Simulation summary

[PBEsol] Sn2ZrGeSi4O16 in Fmmm, no. 69: density = 5.400 g/cm³, mean distance to the nearest neighbour = 1.857 Å, lattice constant a = 5.840 Å, lattice constant b = 12.63 Å, lattice constant c = 12.83 Å, mean distance from Ge to its 6 nearest neighbours = 1.893 Å
[LDA] HfN (hafnium nitride) in P6_3/mmc, no. 194, (10-10) surface, 10.8-Å-thick slab (remark: doubtful: it includes the strain energy of another functional's geometry): surface energy = 2.63 J/m2
[SevenNet-0 (machine-learned potential)] GeSi2O6 in C2, no. 5, neutral antisite Ge on the Si sublattice, 36-atom supercell, referenced to the pure elements: defect formation energy = 3.56 eV
[LDA] chalcopyrite CuInSe2 in I-42d, (110) surface, 8.2 Å film: ionization energy = 5.28 eV; vs experimental value: CuInSe2 (I-42d): ionisation energy 5.65 eV (single crystal, (011) face, photoelectron spectroscopy)
[PBE] MgTa2O6 (magnesium tantalum oxide) in P4_2/mnm, no. 136, (001) surface, 4.6-Å-thick slab: calculated smallest direct gap = 1.632 eV; vs experimental value: MgTa2O6 (P42/mnm): optical gap 4.28 eV (at an unstated temperature, from the absorption edge in transmission, on a single crystal)
[PBE] NbSe2 (niobium selenide) in P6_3/mmc, no. 194: density of states within about 0.2 eV of the Fermi level = 0.904 states/eV per atom
[PW91] La3Al2GaO9 in P-3m1, neutral Al vacancy, 45-atom cell, from the pure elements (remark: doubtful: it includes the strain energy of another functional's geometry): defect formation energy = 11.77 eV
[r²SCAN] Hg2Zn3S4Se in Cm, neutral Se-on-S antisite (next to 1 Hg and 3 Zn), 30-atom cell: mean outward shift of the defect site's first shell of neighbours = 0.087 Å, largest shift of a host atom = 0.124 Å
[PBEsol] α-Sn in Fd-3m, no. 227, As at a substitutional site, sublattice concentration 1/32: lattice constant a = 6.527 Å, mean distance from the doped site to its 4 nearest neighbours = 2.740 Å, change in volume per atom = -0.469 %
[BLYP] ordered ZnS0.5Se0.5 in P3m1, no. 156, In-on-Zn substitution (next to 1 S and 3 Se), sublattice concentration 1/18 (remark: doubtful): net spin moment of the cell = 0.500 μB, largest spin moment on one atom = 0.142 μB
[HSE06] Li4Mn3FeAs4O16 in Pm (remark: not the ground state): calculated band gap = 2.49 eV
[PBEsol] ScAlN2 in P3m1, (11-20) surface, 5.0 Å film: surface energy = 1.72 J/m2
[PET-OMAD-S (machine-learned potential)] Ti3Co3Ge2Si in P3, no. 143, Al-on-Ge substitution (next to 6 Co and 3 Ti), sublattice concentration 1/6: substitution energy = 0.57 eV
[PET-MAD-S 1.6+D3(BJ) (machine-learned potential)] WS2 (tungsten sulfide) in P6_3/mmc, no. 194, two-dimensional crystal, 3L: cleavage energy = 0.51 J/m2
[PBE] rock salt PbSe in Fm-3m, no. 225, Cl-on-Se substitution, sublattice concentration 1/16: calculated widest gap near the Fermi level = 0.228 eV, calculated gap between filled and empty levels = 0.000 eV; vs experimental value: undoped PbSe (cubic, Fm-3m): band gap 0.28 eV
[LDA] ordered GaTe0.5Se0.5 in P-6m2, no. 187, neutral interstitial H, 32-atom supercell, referenced to the pure elements (remark: doubtful: it includes the strain energy of another functional's geometry): defect formation energy = 1.08 eV